* ScAl3N4 (space group P-43m): LDA Hill-averaged Poisson ratio 0.314, polycrystalline P-wave velocity 9.445 km/s, transverse acoustic velocity v_T in polycrystalline form 4.918 km/s, Debye temperature from elastic wave velocities 733.9 K
* MgSn3N4 (space group Pm-3m): r²SCAN Hill-averaged Poisson ratio 0.256, polycrystalline P-wave velocity 6.476 km/s, transverse acoustic velocity v_T in polycrystalline form 3.709 km/s, Debye temperature from elastic wave velocities 525.2 K
* Os2 Sc1 (space group Fd-3m): PBEsol Hill-averaged Poisson ratio 0.409
* Cs2 F6 Pd1 (space group Fm-3m), same cell size and shape as Fr2PdF6: PBEsol Hill-averaged Poisson ratio 0.283, polycrystalline P-wave velocity 2.213 km/s, transverse acoustic velocity v_T in polycrystalline form 1.217 km/s, Debye temperature from elastic wave velocities 146.2 K
* Ag3Cd (space group Pm-3m), on the lattice of Ag3In: optPBE-vdW Hill-averaged Poisson ratio 0.362, polycrystalline P-wave velocity 3.202 km/s, transverse acoustic velocity v_T in polycrystalline form 1.490 km/s, Debye temperature from elastic wave velocities 186.2 K
* Mg6 W1 (space group Fm-3m): PBEsol Hill-averaged Poisson ratio 0.291, polycrystalline P-wave velocity 5.048 km/s, transverse acoustic velocity v_T in polycrystalline form 2.741 km/s, Debye temperature from elastic wave velocities 327.1 K
* Co1 Pt1 (space group P4/nmm): PBEsol Hill-averaged Poisson ratio 0.306, polycrystalline P-wave velocity 5.006 km/s, transverse acoustic velocity v_T in polycrystalline form 2.645 km/s, Debye temperature from elastic wave velocities 375.6 K
* LiVPtHg (space group F-43m), on the lattice of LiVPtZn: LDA Hill-averaged Poisson ratio 0.415
* Co1 Ni1 Ru1 Ta1 (space group Pmmm): PBEsol Hill-averaged Poisson ratio 0.291, polycrystalline P-wave velocity 5.784 km/s, transverse acoustic velocity v_T in polycrystalline form 3.142 km/s, Debye temperature from elastic wave velocities 447.9 K
* spinel CdGa2O4 (space group Fd-3m), at 4 GPa: WC Hill-averaged Poisson ratio 0.374, polycrystalline P-wave velocity 6.201 km/s, transverse acoustic velocity v_T in polycrystalline form 2.783 km/s, Debye temperature from elastic wave velocities 415.5 K
* LiNbRhIn (space group F-43m), on the lattice of LiNbRhAl: PBEsol Hill-averaged Poisson ratio 0.317, polycrystalline P-wave velocity 6.093 km/s, transverse acoustic velocity v_T in polycrystalline form 3.152 km/s, Debye temperature from elastic wave velocities 434.5 K
* perovskite strontium molybdate(IV) (space group Pm-3m): HSE06 Hill-averaged Poisson ratio 0.304, polycrystalline P-wave velocity 7.328 km/s, transverse acoustic velocity v_T in polycrystalline form 3.889 km/s, Debye temperature from elastic wave velocities 560.0 K; vs observed: Debye temperature = 510 K (polycrystal, 89% dense, from elastic constants, ultrasonic pulse-echo sound speeds)
* Ag1 Co1 Fe1 V1 (space group Pmmm): PBEsol (remark: doubtful) Hill-averaged Poisson ratio 0.272, polycrystalline P-wave velocity 5.823 km/s, transverse acoustic velocity v_T in polycrystalline form 3.259 km/s, Debye temperature from elastic wave velocities 466.9 K
* Ba2WAlO6 (space group Fm-3m): optPBE-vdW Hill-averaged Poisson ratio 0.264, polycrystalline P-wave velocity 6.199 km/s, transverse acoustic velocity v_T in polycrystalline form 3.508 km/s, Debye temperature from elastic wave velocities 496.5 K
* Br3 Cd3 Sb1 (space group Pm-3m): PBEsol Hill-averaged Poisson ratio 0.327, polycrystalline P-wave velocity 3.450 km/s, transverse acoustic velocity v_T in polycrystalline form 1.748 km/s, Debye temperature from elastic wave velocities 193.1 K
* Fe1 Ni1 Pd1 V1 (space group P2/m), same cell size and shape as MnFePdNi: PBEsol Hill-averaged Poisson ratio 0.290, polycrystalline P-wave velocity 5.812 km/s, transverse acoustic velocity v_T in polycrystalline form 3.159 km/s, Debye temperature from elastic wave velocities 452.0 K